SevenNet-l3i5 (machine-learned potential) run on Ta8Ni [I4/mmm] finished: compression modulus = 218 GPa
HSE06 run on Cu2 Ge1 Se1 Te2 [Cmc21, #36], neutral Se vacancy (VSe), 36-atom supercell, elemental reference states (remark: doubtful: it includes the strain energy of another functional's geometry) finished: defect formation enthalpy ΔHf = 1.95 eV
DD-RSH-CAM run on dibarium titanate (Ba2TiO4) [P21/c, #14] finished: computed largest gap near EF = 7.306 eV, computed HOMO-LUMO gap = 7.306 eV
HSE06 run on CoSb2-type rhodium diphosphide finished: computed band gap = 0.93 eV; vs lab value: optical gap 1.0 eV (300 K, direct, approximate)
rVV10 run on divanadium pentoxide (V2O5) [C2/m, #12], nanosheet, 2L finished: cleavage energy Ecl = 0.48 J m⁻²
HSE06+D3(BJ) run on β-GaSe [P63/mmc] finished: computed largest gap near EF = 1.896 eV, computed HOMO-LUMO gap = 1.896 eV; vs lab value: band gap 2.0 eV
SevenNet-0 (machine-learned potential) run on As1 Ba4 Hg1 P3 Zn1 [P1, #1] finished: average volume per atom = 32.5 Å³ per atom
optB88-vdW run on cesium thallium chloride Cs2Tl3Cl5 [C2/m, #12] finished: electron effective mass = 0.89 mₑ
HSE06 run on potassium ruthenium lead oxide KRuPb2O6 [P21/c, #14] finished: computed band gap = 0.00 eV
r²SCAN run on Ag3In intermetallic [P63/mmc, #194], (0001) slab, 9.5 Å slab finished: work function = 4.42 eV
r²SCAN run on C1 Hf1 Nb1 S1 [P-6m2, #187], (11-20) slab, 8.3 Å slab finished: surface energy = 2.26 J m⁻²
SOGGA run on Fe5PtPdNi3 intermetallic [Amm2, #38], (010) slab, 3.6 Å slab finished: work function = 4.69 eV
LDA run on anhydrous calcium sulfate (CaSO4) [I41/a, #88], neutral S vacancy (VS), periodic cell with 24 atoms finished: net spin magnetisation per cell = 2 μ_B, maximum atom-resolved spin moment = 0.464 μ_B
LDA run on tantalum palladium selenide Ta2PdSe6 [C2/m, #12], neutral Ta vacancy (VTa), periodic cell with 27 atoms finished: average DOS within approximately ±0.4 eV of the Fermi level = 0.277 states/eV per atom
TM run on Al2 C3 Hf8 N3 [P-3m1, #164], O on the N site (ON) (site 2 of 2), 1-in-9 replacement finished: average DOS within approximately ±0.4 eV of the Fermi level = 0.276 states/eV per atom
r2SCAN+D3(BJ)-ATM run on Mo3 S5 Se3 Ti1 [Cm, #8], neutral S antisite on the Mo site (SMo) (site 2 of 3), periodic cell with 24 atoms finished: average DOS within approximately ±0.4 eV of the Fermi level = 0.359 states/eV per atom